Crystal & Space group & Case & experiment & Functional & Remark & Top optical phonon [cm⁻¹] \\
\hline
ZrTaS3Te & P3m1 & - & - & rVV10 & without LO-TO splitting & 352 \\
SiGe & P-6m2 & +3.6% shear strain between [0001] and [11-20] & Si0.5Ge0.5 (diamond-type random alloy, Fd-3m): highest zone-centre phonon = 490 cm⁻¹ (film, 300 K, Raman scattering) & DFT (LDA) & without LO-TO splitting & 464 \\